Computed values

formula	space group	system	theory	remark	net moment [μB/atom]	expt.
Heusler MnCo2Sb	Fm-3m	-	HSE06	-	1.52	-
VSeS	R-3m	-	r2SCAN+D3(BJ)	-	0.32	-
NbMoTi2O8	C222	-	HSE06	-	0.25	-
Y2PdMn3Al4	P-4m2	-	HSE12	-	1.26	-
RhPd3	Pmmn	-	HSE06	-	0.73	-
UNiSb2	P4/nmm	-	MS0	not the ground state	0.46	-
Pt10NiPd	P2/m	-	PBEsol	-	0.05	-
Sc3CoRh2Pt6	C2/m	-3.6% biaxial strain in the (001) plane	PBEsol	-	0.11	-
Hf4Ru3Co	Pmmm	+1% biaxial strain in the (001) plane	LDA	-	0.00	-
Fe5Ir	Cmmm	at 7.5 GPa	PBEsol	-	2.07	-
TaMnPd6	P4/mmm	at 15 GPa	PBEsol	-	0.56	-
K3NaCr2F12	P-4m2	-	PBE+U	-	0.22	-
TiVFeCo	F-43m	-	TPSS	-	0.45	-
zinc-blende manganese(II) telluride	-	+0.75% biaxial strain in the (111) plane	r2SCAN	-	2.50	-
Sr3HfTiMnO9	P3m1	on the lattice of Ba3HfTiMnO9	DD-r2SCANH	-	0.20	-
TiCo4Pt	F-43m	-1% biaxial strain in the (111) plane	r2SCAN+rVV10	doubtful	1.07	-
URhAl	P-62m	+1.5% uniaxial strain along [0001]	optB88-vdW	-	0.63	URhAl (P-62m): net moment 0.35 μB/atom (at 2 K, by magnetometry, on a single crystal)
MnPdNi6	P-6m2	-	optB88-vdW	-	0.92	-
Co2B	I4/mcm	+1% uniaxial strain along [110]	HSE12s	doubtful: it relaxed to a cell whose proportions differ from the given one's by over 8%	1.36	unstrained Co2B (I4/mcm): saturation moment per atom 0.5222 μB (single crystal, easy-axis spontaneous magnetization from Arrott-Belov plots)
Pd5Mn2Sb	I4/mmm	-	HSE06	-	0.00	-
VTa2Se4	C2/m	-	BEEF-vdW	-	0.32	-
ScFeC2	Amm2	+0.8% biaxial strain in the (001) plane	HISS	-	0.45	-
manganese aluminum boride MAB phase	-	+1.2% biaxial strain in the (100) plane	optB88-vdW	-	0.16	-
Ir12Co2Ni	I4/m	+1.6% biaxial strain in the (001) plane	PBEsol	-	0.22	-